Calculations on laitakarite (Bi₄Se₃) (R-3m) with r²SCAN+D3(BJ)-ATM yield a volume of 30.8 Å³ per atom. Experiment gives it a volume of 30.08 Å³/atom (diffraction).
With rigid-ion Morse (force field), we obtain for MgAl₂O₄ spinel ([111] axis strained uniaxially by +1.2%) a volume of 9.4 Å³ per atom. Experimentally, unstrained MgAl2O4 (Fd-3m) has a volume of 9.87 Å³/atom (diffraction).
With r²SCAN+rVV10, we obtain for MgAg2Al2 (C2/m) a volume of 17.2 Å³ per atom.
With DFT-LDA, we obtain for SnHfO3 (R3m) a hole mass (harmonic mean over directions) of 0.868 m_e.
Calculations on RbCdIrBr4Cl2 (C2) (+3.6% biaxial strain in the (100) plane, other dimensions held) with DFT (PBEsol) yield a calculated band gap of 1.86 eV.
Calculations on Sn₂Sb₂Te₅ (P-3m1) with mBEEF yield an electron effective mass of 0.09 electron masses.
Calculations on InGa5Se6 (Cm) with DFT-LDA yield a hole mass (harmonic mean over directions) of 0.340 m_e and an energy of mixing from GaSe and InSe in the C2/m structure of -0.039 meV/atom.
Calculations on Cu3Au-type Mn₃Ge with r2SCAN meta-GGA yield a density of states within about 0.2 eV of the Fermi level of 0.608 states/eV per atom, a mean Fermi velocity of 2.879 10⁵ m/s, a spin polarisation near the Fermi level of -42.84 % and a largest spin moment on one atom of 3.242 μB. Experiment gives Mn3Ge (Pm-3m) an ordered moment of 0.87 μB (powder, for Mn, saturation magnetisation per Mn).
Calculations on K₂PbSe₂O₈ (R-3m) with DFT (PBEsol) yield a volume of 15.2 Å³ per atom.
Calculations on W₄NbC₅ (Amm2) with AM05 (remark: doubtful: it includes the strain energy of another functional's geometry) yield a formation energy of -0.22 eV per atom.
With M08-SO, we obtain for As4Se3Te3 (Cm) a calculated smallest direct gap of 2.372 eV.
With PET-OMAD-S (machine-learned potential), we obtain for InAl₂PAs₂ (P3m1) a volume of 23.7 Å³ per atom.